| Crystal | Method | Volume [Å³/atom] | expt. |
|---|---|---|---|
| monoclinic violet tungsten oxide | RPBE | 13.7 | volume = 13.16 Å³/atom (diffraction) |
| B2 RhGd | optB88-vdW | 20.6 | volume = 20.27 Å³/atom (diffraction) |